First-principles data

vdW-DF2 run on intermetallic TaWCo4 (Cmmm), using the TaWMo4 cell parameters finished: N(E) within ~0.2 eV of EF = 1.226 states/eV per atom, spin polarization near EF = -39.61 %, largest local spin magnetic moment μ_spin = 1.002 Bohr magnetons
HSE run on TiNiSi4 (P4/mmm), +1.6% biaxial strain in the (100) plane finished: computed band gap = 0.00 eV
GGA-PBEsol run on BaYCuSe3 (Cmcm), -3% biaxial strain in the (001) plane finished: volume = 23.7 Å^3/atom
PBEsol+SOC run on intermetallic PdNi2AgCu2 (Cmmm) finished: N(E) within ~0.2 eV of EF = 1.065 states/eV per atom, largest local spin magnetic moment μ_spin = 0.349 Bohr magnetons, maximum on-site orbital magnetic moment (absolute value) = 0.040 Bohr magnetons
PBEsol+SOC run on intermetallic FeCo4Mn (P6/mmm), +2.4% [0001] uniaxial strain (remark: doubtful) finished: net magnetization = 0.66 μ_B/atom
GGA-PBEsol run on TaMnCoAl (F-43m) (remark: without LO-TO splitting) finished: maximum zone-center phonon frequency (no LO-TO splitting) = 338 cm^-1
r²SCAN run on Pd, (111) in-plane biaxial strain of +1.5%, no out-of-plane cell relaxation finished: basal-plane resistivity scaling figure of merit (ρ0λ) = 4.785 10⁻¹⁶ Ω m², ρ0λ along c = 4.191 10⁻¹⁶ Ω m², strain-induced change in total energy = 8.230 meV/atom, average in-plane normal stress (+ tensile, − compressive) = 5.518 GPa
HSE12s run on intermetallic MoPd3 (P63/mmc) finished: bulk modulus K = 230 GPa
r2SCAN-L run on intermetallic Sr2AgGa (Fm-3m) finished: volume = 29.5 Å^3/atom
HSE run on Ti3N (titanium nitride) (P6322) (remark: without LO-TO splitting) finished: maximum zone-center phonon frequency (no LO-TO splitting) = 597 cm^-1
r²SCAN run on ZnInGaSnN4 (Pm) finished: unit cell dimension a = 4.730 Å, b-axis lattice constant = 3.366 Å, c-axis length = 6.770 Å, density = 6.542 g cm⁻³, mean nearest-neighbour distance = 2.000 Å, cell angle beta (conventional cell) = 90.06 deg
PET-OMat-S+D3(BJ) (machine-learned potential) run on SrCaSeTe (R3m) finished: lowest ω_opt(Γ) (< 0 if imaginary) = 101.2 cm^-1
PET-OMat-S (machine-learned potential) run on VNi2Si2 (P4/mbm) finished: ΔHf = -0.44 eV/atom
PBEsol+DMFT run on KRhSe2 (potassium rhodium selenide) (R-3m) finished: computed band gap = 1.21 eV
PBEsol+SOC run on intermetallic TaAu3 (Pmmn) finished: N(E) within ~0.2 eV of EF = 0.331 states/eV per atom
GGA-PBEsol run on RbSrMg4 (F-43m) finished: ΔHf = 0.07 eV/atom
rVV10 run on CaGe3S4 (Pm) (remark: doubtful) finished: conduction-band effective mass = 0.61 m_e
r²SCAN run on pyrochlore Sc2Si2O7, pressure: 2 GPa finished: volume = 9.0 Å^3/atom [experiment: Sc2Si2O7 (C2/m) at ambient pressure: volume = 11.47 Å³/atom (diffraction)]
MS2 run on HfSeTe (P3m1), pressure: 3 GPa finished: N(E) within ~0.2 eV of EF = 0.199 states/eV per atom, average Fermi velocity = 3.851 10⁵ m/s
GFN1-xTB (tight binding) run on ordered AgCl0.75Br0.25 (I-42m), +0.75% [001] uniaxial strain finished: computed band gap = 2.64 eV
PET-OMat-S (machine-learned potential) run on Heusler NbRu2Al, +1.5% (001) biaxial strain finished: volume = 15.2 Å^3/atom [experiment: unstrained NbRu2Al (Fm-3m): volume = 14.43 Å³/atom (diffraction)]
SG4 run on tetragonal KN3 (I4/mcm) finished: volume = 16.7 Å^3/atom [experiment: volume = 16.62 Å³/atom (diffraction)]
r²SCAN run on α-GeTe (R3m), at 2 GPa (remark: doubtful) finished: isotropic average of the lattice thermal conductivity tensor at room temperature = 4.359 W m-1 K-1, lattice contribution to the thermal conductivity normal to the c axis at room temperature = 4.898 W m-1 K-1, Tr(κL)/3 at room temperature with zero isotopic mass variance = 4.492 W m-1 K-1 [experiment: GeTe (R3m) at ambient pressure: thermal conductivity = 3 W/(m K) (300 K, lattice part); GeTe (rhombohedral, R3m): thermal conductivity = 8 W/(m K) (300 K, total, p-type with high carrier concentration)]
HSE run on Ga4NAs2Sb (I-42m) finished: computed band gap = 0.99 eV
HSE run on WSi5C6 (P3m1) finished: volume = 10.7 Å^3/atom
HSE run on ZnSeF (C2) (remark: without LO-TO splitting) finished: maximum zone-center phonon frequency (no LO-TO splitting) = 497 cm^-1
DFT-LDA run on intermetallic ZrIr2Ga (I4/mmm) finished: N(E) within ~0.4 eV of EF = 0.266 states/eV per atom
r²SCAN run on BaPdSnSi2 (I4mm), +3% shear strain between [001] and [110] finished: mean nearest-neighbour distance = 2.723 Å, shortest bond length from Sn to its first coordination sphere = 2.764 Å, maximum distance from Sn to its first-shell neighbors = 2.814 Å
r²SCAN run on intermetallic ErCoZn (Imma) (remark: doubtful: it relaxed to a cell whose proportions differ from the given one's by over 8%) finished: N(E) within ~0.2 eV of EF = 1.263 states/eV per atom, spin polarization near EF = -56.77 %, largest local spin magnetic moment μ_spin = 2.788 Bohr magnetons
HSE run on LaGaCO (R-3m) finished: ΔHf = -1.24 eV/atom
GGA-PBEsol run on Li2MgSnSe3S (P1) finished: bulk modulus K = 33 GPa
GGA-PBEsol run on Ag5ScF8 (C2/m) finished: bulk modulus K = 44 GPa